We ran r2SCAN+rVV10 on CdP2 (cadmium phosphide) [No. 98] and found that its net magnetization is 0.00 μB/atom.
We ran r2SCAN+rVV10 on LaTl2SbS4 [No. 5] and found that its net magnetization is 0.00 μB/atom.
When Y4AsTe3 [No. 221] is calculated with r2SCAN+rVV10, the net magnetization is 0.00 μB/atom.
When CsLiCu2Se3 [P42/mmc] is calculated with r2SCAN, for the best-conducting or the mean polarisation, the lowest plasmon energy ħω_p (highest-conductivity or averaged polarization) is 1.78 eV.
We ran optB86b-vdW on RePt2 [P-3m1] and found that its heat of formation is -0.07 eV/atom.
We ran rev-vdW-DF2 on Sb8Te9 [P-3m1] and found that its heat of formation is -0.10 eV/atom.
We ran hybrid DFT (HSE06) on Na2S7 [Pbcn] and found that its calculated band gap is 2.33 eV.
We ran DFT (r2SCAN) on Ti2GaNi4Li5O12 [No. 5] and found that its shear elastic modulus is 99 GPa and its elastic modulus is 246 GPa.
We ran r2SCAN+rVV10 on In6Ga4Te25 (indium gallium telluride) [No. 82] and found that its average volume per atom is 33.2 A^3/atom.
We ran r2SCAN with the gap of HSE06, with independent particles on Ba2ReH7 (barium rhenium hydride) [No. 42] and found that its film k at 193 nm is 0.68 and its film refractive index at 193 nm is 2.61.
When LiZnTaO4 (lithium zinc tantalum oxide) [No. 74] is calculated with r2SCANh, the static relative permittivity is 44.8.
We ran Boltzmann equation in the hybrid HSE06 on V2SiO5 [No. 70] (temperature: 600) and found that its average phonon broadening relative to mode frequency at 600 K from the BTE with the HSE06 hybrid functional is 2.90 % and its κC/(κP + κC) at 600 K (phonon BTE, HSE06) is 15.00 %.
We ran hybrid DFT (HSE06) on K5Cu7O6 (potassium copper oxide) [No. 71] and found that its calculated Eg (direct) is 2.33 eV, its density ρ is 3.48 g/cm³ and its energy relative to competing phases is 50 meV/atom.
When LaCuO2 (lanthanum copper oxide) [No. 194] is calculated with DFT (r2SCAN), the density ρ is 5.38 g/cm³, the energy relative to competing phases is 19 meV/atom and the cohesion energy is 5.87 eV/atom.
We ran r2SCANh on Sr3Bi2O6 (strontium bismuth oxide) [No. 161] and found that its heat of formation is -2.10 eV/atom.
We ran r2SCAN+rVV10 on the (01-12) surface of SbAsSe3 [P3m1] and found that its surface energy σ is 0.29 J/m².
We ran hybrid DFT (HSE06) on Pb2AlTaO6 [Fm-3m] and found that its calculated Eg (direct) is 3.76 eV and its calculated band gap with SOC is 3.37 eV.
When the (100) surface of K6Mg3As4S12 [I-43d] is calculated with DFT (r2SCAN) (remark: perhaps lowered by a distortion), the surface energy σ is 0.25 J/m².
When K3NaTe2O6 [No. 147] is calculated with DFT (r2SCAN), the heat of formation is -1.62 eV/atom.
When HfTiO4 (hafnium titanium oxide) [No. 88] is calculated with DFT (r2SCAN), the electronic contribution to the dielectric constant from r2SCAN is 5.32.
When MgH2 (P42/mnm) is measured, the formation enthalpy is -75.3 kJ/mol (298.15 K). We ran r2SCAN+rVV10 on MgH2 (magnesium hydride) [No. 164] and found that its heat of formation is -0.20 eV/atom.
When InCdPS [No. 160] (ISPIN = 1) is calculated with hybrid DFT (HSE06), the heat of formation is -0.54 eV/atom.
We ran DFT (r2SCAN) on Ta8MoGa2Ge (tantalum molybdenum gallium germanide) [No. 66] and found that its net magnetization is 0.00 μB/atom.
We ran r2SCAN with the gap of G0W0@r2SCAN, with independent particles on AgSi2As3 [No. 36] (gap: G0W0, wavelength: 365, period: 100, width: 30, height: 150) and found that its film refractive index at 365 nm is 3.86 and its film k at 365 nm is 2.10.
We ran DFT (r2SCAN) on a (111)-oriented surface of NaTaO2 (sodium tantalum oxide) [No. 11] and found that its surface energy σ is 1.17 J/m².
We ran r2SCAN with the gap of HSE06, with independent particles on Al2SnS4 [I4] (gap: HSE06, wavelength: 532, pitch: 239, height: 266) and found that its film refractive index at 532 nm is 2.72 and its film k at 532 nm is 0.00.
As measured, BN (P63mc) has a density of 3.48 g/cm³ (wurtzite, 300 K). As measured, BN (hexagonal (layered), P63/mmc) has a smallest direct gap of 6.42 eV (film, 300 K, photocurrent excitation spectroscopy). We ran HSEsol on w-BN [No. 186] and found that its calculated Eg (direct) is 10.00 eV, its density ρ is 3.57 g/cm³ and its energy relative to competing phases is -1261 meV/atom.
When PtI2 [Cmce] is calculated with DFT (r2SCAN), the net magnetization is 0.00 μB/atom.
We ran perturbation theory (r2SCAN) on MgZn3Sb4 (magnesium zinc antimonide) [No. 4] (temperature: 900, bands: hse06, carriers: holes, doping: 19) and found that its ε∞ (AMSET input) is 19.1.
When Be2BAsSeS [P3m1] is calculated with DFT (r2SCAN), the net magnetization is 0.00 μB/atom.
We ran r2SCAN+rVV10 on KIrTe2 [R-3m] and found that its density ρ is 7.29 g/cm³ and its cohesion energy is 3.97 eV/atom.
We ran r2SCAN+rVV10 on BaY2(O2)F6 [C2/m] and found that its net magnetization is 0.00 μB/atom.